* α-Al2O3 in R-3c, Ca at the Al position complexed with Ga at the Al position: HSE (remark: some electrons of Ca_Al–Ga_Al(-3) may be the host's own) metastable (2-/3-) CTL above the VBM 7.43 eV, metastable (2-/3-) CTL below the CBM 0.67 eV
* Bi2Ba5O10 in Cc, N at the O position, site 4a at 0.32 0.07 0.13, in equilibrium with the phases into which the crystal would decompose: r²SCAN with HSE06 band edges defect formation energy at mid-gap 4.43 eV
* TiSr2Si2O8 in P4bm: r²SCAN cell volume per atom 13.7 Å^3/atom [measured: volume 13.38 Å³/atom (293 K, diffraction)]
* Li2GeO3 in Cmc2_1: r²SCAN with HSE06 band edges (remark: only lower bounds) p-type limit of EF − EV 1.31 eV
* CuC4N2H4Cl2 in C2/m, (20-1) surface, ending in 2 H over 2 C: r²SCAN+rVV10 m_loc of the uppermost Cu sites 0.60 Bohr magnetons
* Ag2GeO3 in P2_12_12_1, vanadium at the Ge position: DD-RSH-CAM (+/0) CTL above the VBM 2.02 eV, (+/0) CTL below the CBM 0.09 eV
* ordered Hg0.75Cd0.25S in I-42m, vacant Hg site, site 4d at 0 0.5 0.25, in the growth that favours it most: r²SCAN+rVV10 with HSE06 band edges (remark: further charges may be stable) defect formation energy ΔHD,q (q = +4, EF = EV) 0.35 eV, defect formation energy ΔHD,q (q = +2, EF = EV) 0.74 eV, defect formation energy ΔHD,q (q = 0, EF = EV) 1.53 eV, defect formation energy ΔHD,q (q = -2, EF = EV) 2.75 eV
* TiCuPSe5 in P-1, F at the Se position, site 2i at 0.28 0.44 0.67: r²SCAN+rVV10 with HSE06 band edges number of unpaired spins in charge state +1 0.00, number of unpaired spins in charge state 0 1, number of unpaired spins in charge state -1 0.00
* HfZrO4 in Pc, La on Hf's site next to Sc on Hf's site, an ordered alloy: HSE (remark: shallow levels aren't counted) most negative stable charge state -2 e
* Al3Ba4Ge5 in P-6m2, (10-10)-oriented surface, outermost layer half a layer of Ba, subsurface AlGe3 and, on the other side, outermost layer half a layer of Ba, subsurface Al2Ge2: r²SCAN surface energy averaged over both terminations 0.78 J/m², mean tensile surface stress τ (in-plane average) 0.7 N/m
* MgP2O6 in C2/c, (1 0 0)-oriented surface, outermost layer 2 O, subsurface P and O, from the bulk band edges: HSE EA 4.29 eV
* HfO2 in Pca21, Zr on Hf's site next to interstitial O: HSE metastable (+/0) CTL above the VBM 0.77 eV, metastable (+/0) CTL below the CBM 5.32 eV, metastable (0/-) CTL above the VBM 2.92 eV, metastable (0/-) CTL below the CBM 3.17 eV, metastable (-/2-) CTL above the VBM 1.81 eV, metastable (-/2-) CTL below the CBM 4.28 eV
* GaMg2SbN4 in Pmn2_1, small electron polaron: r²SCAN (remark: no self-trapped carrier was found) trapping energy 0.00 eV
* α-SnF2 in C2/c, (110) surface, ending in Sn over F and SnF3: r²SCAN calculated band gap energy at the crystal face 3.40 eV
* Sc2TeS2 in Immm, vacant S site, in the growth that favours it most: r²SCAN+rVV10 with HSE06 band edges (remark: further charges may be stable) defect formation energy ΔHD,q (q = +2, EF = EV) 0.45 eV, defect formation energy ΔHD,q (q = +1, EF = EV) 1.31 eV, defect formation energy ΔHD,q (q = 0, EF = EV) 2.54 eV
* GaCo3Ge2 in P6/mmm, (10-10)-oriented surface, outermost layer Ge, subsurface 2 Co: r²SCAN work function φ 4.34 eV
* SmSr2SbO6 in P2_1/c, vanadium at the Sb position: r²SCAN with HSE06 band edges (remark: further charges may be stable) full width at half maximum of the emission band at 300 K for hole capture at charge -1 0.63 eV
* VNbF6 in P-1, (0 1 1)-oriented surface, outermost layer F, subsurface 2 F: r²SCAN+U surface energy γ 0.42 J/m²
* H-type La2Si2O7, N at the O position, site 2i at 0.3 0.9 0.98: HSE ZPL (e⁻ capture at q = 0) 4.73 eV, reorganization energy for electron capture by the q = 0 defect 1.40 eV, average vibrational quantum for electron capture by a centre of charge 0 75 meV, lower limit of the Huang-Rhys parameter for electron capture at q = 0 18.6, classical NMP barrier (e⁻ capture, initial charge state 0) 1.97 eV, free-to-bound emission peak (radiative electron capture, initial q = 0) 3.32 eV
* NiGa2O4 in P4122, (110) surface, ending in half a plane of Ga over NiGaO4, Ga, NiGaO4, Ga, NiGaO4 and Ga: r²SCAN+U Δz of surface Ga (positive away from the slab center) -0.82 Å
* rock-salt NbC in Fm-3m, (110) surface, ending in NbC over NbC: r²SCAN mean tensile surface stress (τ11 + τ22)/2 1.8 N/m
* Co17Y2 in R-3m, (01-12)-oriented surface, outermost layer half a layer of Co, subsurface YCo: r²SCAN surface energy γ 2.24 J/m²
* hexagonal La2O3 in P-3m1, N on O's site next to N on O's site: r²SCAN (remark: the host may rearrange around N_O(+2); the host may rearrange around N_O(+1); a level of N_O–N_O may be missing) pairing energy (N_O^+ + N_O^2+ → (N_O-N_O)^3+, positive if bound) 4.27 eV
* Cs3U2O10P in C2/c, (1 0 0)-oriented surface, outermost layer O, subsurface O, O and CsUP, from the bulk band edges: HSE EA 2.53 eV